Calculated properties

Q: What does r2SCAN give for the lanthanum copper oxide LaCuO$_2$ [P6$_3$/mmc] (+0.5% isotropic strain within the (0001) plane)?
A: The strain energy per atom is 0.393 meV atom⁻¹ and the ⟨σ$_∥$⟩ (tension positive) is 0.860 GPa.

Q: What does MACE-MPA-0 (machine-learned potential) give for the barium cobalt oxide Ba$_3$CoO$_6$ [C2/m] (at the lattice parameters of Ba$_3$IrO$_6$) (remark: without LO-TO splitting)?
A: The highest optical phonon frequency at Γ is 499 1/cm.

In the lab, unstrained MgSiP2 (chalcopyrite, I-42d) shows a band gap of 2.34 eV (UV-vis-NIR transmittance).
Task: estimate the r2SCAN result for chalcopyrite magnesium silicon phosphide (uniaxial strain ε = -1% along [110]).
Answer: calculated E$_g$ (direct) 1.661 eV

Task: estimate the r2SCAN result for the magnesium beryllium mercury sulfide MgBeHg$_2$S$_4$ [I$\bar{4}$2m].
Answer: orientationally averaged effective hole mass (harmonic average) 0.384 mₑ

Experiment gives Mg3N2 (anti-bixbyite, Ia-3) at ambient pressure a band gap of 2.8 eV.
Task: estimate the r2SCAN result for Mg$_3$N$_2$ (magnesium nitride) [R$\bar{3}$c] (P = 8 GPa).
Answer: calculated E$_g$ (direct) 2.168 eV

Q: What does MACE-MPA-0 (machine-learned potential) give for delafossite AgInO2 [R-3m] (-1% uniaxial strain along [11-20])?
A: The lowest optical phonon frequency at Γ (imaginary shown as negative) is 74.07 1/cm.

Q: What does PBEsol give for CaIn2O4 [Cmcm] (+0.5% biaxial strain in the (100) plane) (remark: without LO-TO splitting)?
A: The highest optical phonon frequency at Γ is 602 1/cm.

Task: estimate the PET-OMat-S (machine-learned potential) result for the indium mercury bismuth arsenide InHgBi$_2$As$_2$ [Pm] (remark: without LO-TO splitting).
Answer: highest optical phonon frequency at Γ 150 1/cm

Q: What does PBEsol give for Zn2TeSe [Cm] (+2.4% biaxial strain in the (001) plane, other dimensions held) (remark: without LO-TO splitting)?
A: The highest optical phonon frequency at Γ is 218 1/cm.

Task: estimate the r2SCAN result for TiNbGaAl intermetallic [Pmmm] (+2% isotropic strain within the (100) plane).
Answer: maximum first-shell bond length around aluminum 2.918 Å and strain component in the direction normal to (100) -2.995 %

Q: What does HSE06 give for AgBO$_2$ (silver metaborate) [C2/c]?
A: The calculated bandgap energy is 3.22 eV.

Q: What does PET-OMAD-S+D3(BJ) (machine-learned potential) give for Sr3AsBr3 [Pm-3m, no. 221]?
A: The E$_f$ is -2.03 eV/atom.

Task: estimate the HSE06 result for GaAl$_3$GeSb$_2$Te [Cm].
Answer: D$_{calc}$ 4.396 g/cm3, average nearest-neighbour interatomic distance 2.545 Å, lattice parameter along the a axis 8.604 Å, unit-cell edge length b 8.587 Å, c 7.431 Å and β (conventional cell) 125.1 degrees

Q: What does r2SCAN give for the scandium platinum silicide ScPt$_2$Si$_2$ [C2/m]?
A: The EPC constant λ is 0.344 and the mean free path l$_e$ of conduction electrons at 300 K is 9.723 nm.

Q: What does HISS+SOC give for the calcium lanthanum silver sulfide CaLaAgS$_3$ [P2$_1$/m]?
A: The calculated bandgap energy is 2.44 eV.

Q: What does PBEsol give for Al$_2$CO (aluminum monoxycarbide) [I$\bar{4}$2d] (uniaxial strain ε = +1% along [100]) (remark: without LO-TO splitting)?
A: The highest optical phonon frequency at Γ is 801 1/cm.

Task: estimate the PBEsol result for the indium gallium phosphide In$_3$GaP$_4$ [R3m] (remark: without LO-TO splitting).
Answer: highest optical phonon frequency at Γ 357 1/cm

Q: What does r2SCAN give for Sc2Si [Cmcm]?
A: The mean density of states in a window of roughly ±0.2 eV centred on E$_F$ is 0.502 states/eV per atom, the free-carrier plasma energy averaged over all directions is 1.681 eV and the orientationally averaged ρλ figure of merit is 51.15 10⁻¹⁶ Ω m².

Task: estimate the LDA result for the yttrium scandium indium nitride YScInN$_3$ [P3m1] (remark: doubtful).
Answer: orientationally averaged effective hole mass (harmonic average) 0.413 mₑ

Q: What does HSE06 give for InGa [Fd-3m]?
A: The mean density of states in a window of roughly ±0.2 eV centred on E$_F$ is 0.350 states/eV per atom.

When unstrained CMo2 (hexagonal, L'3 type, P63/mmc) is measured, the band gap is 0 eV (a metal, no gap).
Q: What does PBEsol give for CMo2 [P-3m1] (-0.75% biaxial strain in the (10-10) plane)?
A: The calculated bandgap energy is 0.00 eV.

Task: estimate the DD-PBE0 result for Hg$_2$PI$_2$ [P$\bar{1}$].
Answer: calculated bandgap energy 2.21 eV

Task: estimate the r2SCAN result for LiGa2Ge [P4/mmm] (remark: without LO-TO splitting).
Answer: highest optical phonon frequency at Γ 298 1/cm

Q: What does r2SCAN+SOC give for ZrZn3 [Pm-3m]?
A: The volume per atom is 16.4 Å^3/atom.